Calculated properties

Compound	Space group	System	Method	Remark	Result	expt.
hexagonal PdTe	-	-	PBEsol	doubtful	avg. Fermi velocity v_F 5.130 10⁵ m/s	-
hexagonal close-packed La	-	-	PBE	doubtful	avg. Fermi velocity v_F 2.997 10⁵ m/s	-
D022 Al3V	-	at 12 GPa	LDA	-	avg. Fermi velocity v_F 2.268 10⁵ m/s	-
LaPb3	Pm-3m	-	PBE	doubtful	avg. Fermi velocity v_F 5.054 10⁵ m/s	-
fcc Ag	-	+0.75% biaxial strain in the (001) plane	WC	-	avg. Fermi velocity v_F 14.12 10⁵ m/s; Drude ħω_p (rms average over x, y and z) 9.193 eV; in-plane Drude plasma frequency 9.193 eV; bare c-axis plasma frequency ω_p,c 9.193 eV; orientation-averaged ρλ product 8.350 10⁻¹⁶ Ω m²; basal-plane ρλ 8.339 10⁻¹⁶ Ω m²	unstrained Ag (Fm-3m): plasma energy = 9 eV (approximate, Drude plasma energy), plasma energy = 9.17 eV (Drude fit to measured dielectric function)
rock-salt LaSb	Fm-3m, no. 225	-	PBE+D3	-	avg. Fermi velocity v_F 5.072 10⁵ m/s; Drude ħω_p (rms average over x, y and z) 1.604 eV; orientation-averaged ρλ product 99.21 10⁻¹⁶ Ω m²	-
cubic O3Re	-	-	LDA	-	avg. Fermi velocity v_F 8.987 10⁵ m/s; Drude ħω_p (rms average over x, y and z) 5.892 eV; orientation-averaged ρλ product 12.95 10⁻¹⁶ Ω m²	plasma energy = 5.5 eV
In3La	Pm-3m, no. 221	+4.5% uniaxial strain along [110]	PBE+D3(BJ)	doubtful	avg. Fermi velocity v_F 5.713 10⁵ m/s; E_strained − E_unstrained 12.53 meV per atom	-
anti-CdI2-type CTa2	-	-3.6% biaxial strain in the (0001) plane	RPBE	doubtful	avg. Fermi velocity v_F 4.057 10⁵ m/s	-
TiIn2	I4/mmm	-	r2SCAN	-	avg. Fermi velocity v_F 3.980 10⁵ m/s; Drude ħω_p (rms average over x, y and z) 3.308 eV; in-plane Drude plasma frequency 3.515 eV; bare c-axis plasma frequency ω_p,c 2.849 eV; orientation-averaged ρλ product 23.43 10⁻¹⁶ Ω m²; basal-plane ρλ 22.45 10⁻¹⁶ Ω m²	-
fcc Ca	-	at 6 GPa	PBEsol	-	avg. Fermi velocity v_F 2.676 10⁵ m/s; Voigt–Reuss–Hill shear modulus 10.65 GPa; Young's modulus E in the Hill approximation 29.02 GPa; elastic modulus C11 39.64 GPa; elastic modulus C12 33.10 GPa; elastic modulus C44 22.15 GPa	Ca (Fm-3m) at ambient pressure: shear modulus = 7.9 GPa, C11 = 28 GPa, C12 = 18.2 GPa, C44 = 16.3 GPa (inelastic neutron scattering); Ca (α (fcc), Fm-3m) at ambient pressure: Young's modulus = 19.6 GPa
SiTaV	P3m1, no. 156	-	PBEsol	doubtful	avg. Fermi velocity v_F 3.324 10⁵ m/s	-